DFT results

* CeMgGa3 (No. 119), (103)-oriented surface: r²SCAN+rVV10 surface energy 1.06 J/m2
* CaTaO2N (No. 26): HSE06 calculated band gap 2.75 eV; vs measured: CaTaO2N (alloy, Pnma): band gap 2.44 eV
* ScFe6Al6 (No. 71), transition: Curie: r²SCAN linear response Curie-Weiss temperature by linear response 865 K
* Ag2ZnSnTe3S (No. 8), missing tin atom: the study of a defect in HSE06 (with r²SCAN+rVV10's lattice and size correction) defect's donor level by HSE06, below the conduction-band bottom 0.44 eV, defect's acceptor level by HSE06, above the valence-band top 0.51 eV, defect's deepest level by HSE06, from the nearer band edge 0.12 eV
* Sr4V4O11 (No. 6): r2SCAN density 5.18 g/cm³, energy above competing phases 22 meV/atom, cohesive energy 5.95 eV/atom
* BiScO4 (P2/c), (101) surface: r2SCAN surface energy 1.06 J/m2
* Sr2Sn (Pnma), temperature: 300: Boltzmann equation in r²SCAN mean lattice thermal conductivity at 300 K by the Boltzmann equation in r2SCAN 1.06 W/(m K), lattice thermal conductivity in its worst direction at 300 K by the Boltzmann equation in r2SCAN 1.02 W/(m K), ratio of the best direction's lattice thermal conductivity to the worst's at 300 K by the Boltzmann equation in r2SCAN 1.06, mean width of the phonons, as a share of their frequency, at 300 K by the Boltzmann equation in r2SCAN 2.04 %, share of the lattice thermal conductivity that is tunnelling between modes at 300 K by the Boltzmann equation in r2SCAN 11.88 %
* ZrOsAs (No. 62), (210)-oriented surface: the study of adsorption in HSE06 (starting from r²SCAN's structures) adsorption energy of H by HSE06 -0.948 eV
* Ti3ON (C2/m): r2SCAN density 5.16 g/cm³, energy above competing phases 71 meV/atom, cohesive energy 6.26 eV/atom, states at Fermi level 0.53 per eV per atom
* C40 MoSi2: HSE06 calculated band gap 0.53 eV
* L-Mg2NF: r2SCAN bulk modulus 113 GPa
* La2Ni15Cu2 (No. 166): r2SCAN energy of formation -0.12 eV/atom